Computed values

Q: What does DFT-PBEsol give for CaAgBi [F-43m, no. 216]?
A: The longitudinal wave velocity of the polycrystalline aggregate is 3.388 km s⁻¹, the transverse sound velocity vt of the polycrystalline aggregate is 1.849 km s⁻¹ and the Debye characteristic temperature from elastic data is 205.0 K.
Experiment gives CaAgBi (P63mc) a Debye temperature of 185 K (single crystal, calorimetric, low-temperature Cp/T fit with T^3 and T^5 terms).

Task: estimate the PET-OMAD-S (machine-learned potential) result for rock-salt BaTe [Fm-3m].
Answer: longitudinal wave velocity of the polycrystalline aggregate 3.114 km s⁻¹, transverse sound velocity vt of the polycrystalline aggregate 1.728 km s⁻¹ and Debye characteristic temperature from elastic data 165.0 K

Q: What does DFT-PBEsol give for Ca5As5P3 [Cm, no. 8]?
A: The longitudinal wave velocity of the polycrystalline aggregate is 5.159 km s⁻¹, the transverse sound velocity vt of the polycrystalline aggregate is 3.089 km s⁻¹ and the Debye characteristic temperature from elastic data is 355.5 K.

Q: What does MACE-MPA-0 (machine-learned potential) give for CdSc3C [Pm-3m, no. 221]?
A: The longitudinal wave velocity of the polycrystalline aggregate is 6.161 km s⁻¹, the transverse sound velocity vt of the polycrystalline aggregate is 3.692 km s⁻¹ and the Debye characteristic temperature from elastic data is 457.9 K.

Q: What does DFT-PBEsol give for Nb2NiPt3 [C2]?
A: The longitudinal wave velocity of the polycrystalline aggregate is 5.120 km s⁻¹, the transverse sound velocity vt of the polycrystalline aggregate is 2.647 km s⁻¹ and the Debye characteristic temperature from elastic data is 358.5 K.

Q: What does PET-OMAD-S (machine-learned potential) give for half-Heusler LuPtBi?
A: The longitudinal wave velocity of the polycrystalline aggregate is 3.444 km s⁻¹, the transverse sound velocity vt of the polycrystalline aggregate is 1.813 km s⁻¹ and the Debye characteristic temperature from elastic data is 209.7 K.
Measurements on LuPtBi (F-43m) find a Debye temperature of 190 K (cubic half-Heusler, calorimetric, specific heat).

Q: What does DFT-PBEsol give for MgZr3N [Pmmm, no. 47]?
A: The longitudinal wave velocity of the polycrystalline aggregate is 5.223 km s⁻¹, the transverse sound velocity vt of the polycrystalline aggregate is 2.630 km s⁻¹ and the Debye characteristic temperature from elastic data is 331.4 K.

Q: What does DFT-PBEsol give for Na2TlBiI3Br3 [P1, no. 1]?
A: The longitudinal wave velocity of the polycrystalline aggregate is 2.004 km s⁻¹, the transverse sound velocity vt of the polycrystalline aggregate is 0.923 km s⁻¹ and the Debye characteristic temperature from elastic data is 92.87 K.

Q: What does DFT-PBEsol give for BeZnPb2SbPAs2 [P1]?
A: The longitudinal wave velocity of the polycrystalline aggregate is 3.764 km s⁻¹, the transverse sound velocity vt of the polycrystalline aggregate is 2.052 km s⁻¹ and the Debye characteristic temperature from elastic data is 232.3 K.

Q: What does DFT-PBEsol give for Zr5TiZn2In4 [I4/mmm]?
A: The longitudinal wave velocity of the polycrystalline aggregate is 4.790 km s⁻¹, the transverse sound velocity vt of the polycrystalline aggregate is 2.614 km s⁻¹ and the Debye characteristic temperature from elastic data is 321.9 K.

Q: What does DFT (LDA) give for Ru4Al3Ge [Im-3m, no. 229]?
A: The longitudinal wave velocity of the polycrystalline aggregate is 6.692 km s⁻¹, the transverse sound velocity vt of the polycrystalline aggregate is 3.653 km s⁻¹ and the Debye characteristic temperature from elastic data is 517.2 K.

Task: estimate the DFT-PBEsol result for Hf2Zr2Co4ZnCd [C2, no. 5].
Answer: longitudinal wave velocity of the polycrystalline aggregate 4.695 km s⁻¹, transverse sound velocity vt of the polycrystalline aggregate 2.211 km s⁻¹ and Debye characteristic temperature from elastic data 295.9 K

Q: What does DFT-HSE06 give for Co3Ir3Ni2Si4 [I-42m, no. 121]?
A: The longitudinal wave velocity of the polycrystalline aggregate is 5.513 km s⁻¹, the transverse sound velocity vt of the polycrystalline aggregate is 2.656 km s⁻¹ and the Debye characteristic temperature from elastic data is 378.2 K.

Q: What does DFT-PBEsol give for CuSbSn [F-43m, no. 216]?
A: The longitudinal wave velocity of the polycrystalline aggregate is 3.575 km s⁻¹, the transverse sound velocity vt of the polycrystalline aggregate is 1.450 km s⁻¹ and the Debye characteristic temperature from elastic data is 173.2 K.

Q: What does MACE-MPA-0 (machine-learned potential) give for ZrNbAl4 [F-43m]?
A: The longitudinal wave velocity of the polycrystalline aggregate is 7.480 km s⁻¹, the transverse sound velocity vt of the polycrystalline aggregate is 4.257 km s⁻¹ and the Debye characteristic temperature from elastic data is 548.8 K.

Task: estimate the PET-OMat-S (machine-learned potential) result for LiMgHgAs [F-43m].
Answer: longitudinal wave velocity of the polycrystalline aggregate 3.149 km s⁻¹, transverse sound velocity vt of the polycrystalline aggregate 1.369 km s⁻¹ and Debye characteristic temperature from elastic data 170.6 K